tetragonal Al3HfIr4 (space group P4/mmm)
functional: r2SCAN meta-GGA
volume: 14.5 Å³/atom

cubic Au2Sb (space group Fm-3m)
functional: r2SCAN meta-GGA
volume: 23.0 Å³/atom

Pb2SeTe (space group C2/m)
functional: DFT-LDA
volume: 29.5 Å³/atom

monoclinic Mg2Ni (space group C2/m)
functional: r2SCAN meta-GGA
volume: 16.4 Å³/atom
measured: Mg2Ni (P6222): volume 17.25 Å³/atom (diffraction)

triclinic TaTiW8 (space group P-1)
functional: r2SCAN+SOC
volume: 16.0 Å³/atom

monoclinic Al2In2N3Sb (space group Cm)
functional: r2SCAN meta-GGA
volume: 17.1 Å³/atom

tetragonal GaNaO4V (space group I-4)
functional: r2SCAN meta-GGA
volume: 15.0 Å³/atom

trigonal HfN2Sc3Sn2 (space group P3m1)
functional: GGA-PBEsol
volume: 16.4 Å³/atom

Mg3Pb2HgS6 (space group P3m1)
functional: B3PW91
volume: 27.2 Å³/atom

tetragonal In4Sr (space group I4/mmm)
functional: GGA-PBEsol
volume: 28.4 Å³/atom

monoclinic O8SeTe3 (space group C2), at a pressure of 4 GPa
functional: GGA-PBEsol
volume: 13.3 Å³/atom
measured: O8SeTe3 (P-1) at ambient pressure: volume 14.64 Å³/atom (diffraction)

monoclinic AgGaMgS3 (space group Cm)
functional: HSE06 hybrid DFT
volume: 22.1 Å³/atom